Benchmark for BaDy2MnO5 (Pnma)

Volume
- calculated, r²SCAN+U: 14.11 Å³/atom
- expt.: 14.22 Å³/atom (diffraction)